First-principles data

| Compound | Symmetry | Functional | Calculated least direct gap [eV] | experimental value |
|---|---|---|---|---|
| CsCuHfS3 | Cmcm | hybrid DFT (HSE06) | 1.65 | band gap = 1.7 eV (powder, diffuse reflectance) |
| CaIn2S4 | Imma | hybrid DFT (HSE06) | 1.43 | CaIn2S4 (Fd-3m): band gap = 1.98 eV |
| CrBr2 | I4_1/a | r²SCAN+U+rVV10 | 1.43 | - |
| TiI2F2 | I4/mmm | hybrid DFT (HSE06) | 0.87 | - |